Computed values

* HgKSb (P63/mmc): r2SCAN+rVV10 net moment 0.0 μB per atom
* FeAgRb2F6 (Fm-3m): r2SCAN+U energy of formation -2.6 eV per atom
* Fe4LaB4 (P42/n): DFT (PBE) largest atomic moment 0.13 μB, magnetisation 0.06 T, size of the spin polarisation at Fermi level 48 %, lead of parallel spins over the best other order 0.0 meV per magnetic atom
* Ac3SbSe3 (R3c): r2SCAN+rVV10 calculated band gap 1.1 eV
* filled skutterudite Fe4NpP12: r2SCAN meta-GGA bulk modulus 169 GPa
* GdRh3B (Pm-3m): DFT (PBE) net moment 0.0 μB per atom [lab value: saturation moment per atom = 1.374 μB (cubic perovskite, ceramic, 2 K, isothermal magnetisation)]
* Pd2Ir4Tc3Li3 (P-6m2): r2SCAN meta-GGA shear modulus 81 GPa
* vacancy-ordered double perovskite caesium hafnium iodide: HSE06 hybrid DFT volume 47 Å³ per atom [lab value: volume = 43.46 Å³/atom (diffraction)]
* half-Heusler SnRhTi: r2SCAN meta-GGA calculated band gap 0.0 eV
* Sn2KAs2 (P63/mmc): r2SCAN meta-GGA net moment 0.0 μB per atom
* Be2MgN2 (P-3m1): r2SCANh volume 8 Å³ per atom [lab value: volume = 7.70 Å³/atom (diffraction)]
* LuLiS2 (R-3m), temperature: 300: self-consistent phonons (a learned potential corrected by PBEsol, on DFT's structure as the potential relaxed it when warm) lowest static frequency in the superlattice at 300 K by SCPH in a potential corrected to PBEsol 24 cm⁻¹, static frequency of the softest mode that doubles the cell at 300 K by SCPH in a potential corrected to PBEsol 35 cm⁻¹, static frequency of the lowest optical mode at Γ at 300 K by SCPH in a potential corrected to PBEsol 153 cm⁻¹, static frequency of the lowest optical mode at Γ, if it's polar, at 300 K by SCPH in a potential corrected to PBEsol 153 cm⁻¹, anharmonicity σ at 300 K by SCPH in a potential corrected to PBEsol 0.25, volume at 300 K by SCPH in a potential corrected to PBEsol 19.09 Å³ per atom
* WBe2 (Fd-3m): DFT (PBE) density 10.67 g/cm³, energy above competing phases -230 meV/atom, cohesive energy 5.59 eV/atom, states at Fermi level 0.11 per eV per atom [lab value: WBe2 (P63/mmc): density = 10.744 g/cm³ (X-ray density)]
* Rh3VRb2As4 (P42/mcm): r2SCAN+rVV10 energy of formation -0.6 eV per atom
* GaCoCe (Pnma): r2SCAN meta-GGA spin polarisation of a current along its best direction 0.0 %, largest altermagnetic splitting 0.00 eV, mean altermagnetic splitting 0.000 eV
* BaSrCuHgO4 (P4mm), transition: Néel: PBE+U linear response, mean field mean-field Néel temperature by linear response 399 K
* WTiLu2O8 (P2): r2SCANh net moment 0.0 μB per atom
* Mn2La3N5 (Immm): r2SCAN meta-GGA volume 15 Å³ per atom
* Li2TiTeO6 (R3): r2SCANh calculated band gap 3.9 eV [lab value: Li2TiTeO6 (Pnn2): band gap = 3.67 eV]
* elpasolite DyLiCs2Cl6: r2SCAN+rVV10 volume 28 Å³ per atom
* RuBaKO4 (C2/m), double counting: following, kelvin: 600: PBEsol+DMFT at 600 K, paramagnetic paramagnet's gap by DMFT 0.0 eV, paramagnet's largest lasting local moment along one axis by DMFT 1.9 μB, largest instantaneous local moment along one axis by DMFT 2.32 μB
* Eu2Sc2O5 (Ima2): r2SCAN meta-GGA largest atomic moment 6.67 μB, magnetisation 1.24 T, lead of parallel spins over the best other order 1 meV per magnetic atom
* NaMgAlP2 (P3m1): HSE06 hybrid DFT calculated least direct gap 2.24 eV, density 2.18 g/cm³, energy above competing phases 30 meV/atom
* Sr3SnN (Pm-3m): DFT (PBE) volume 29 Å³ per atom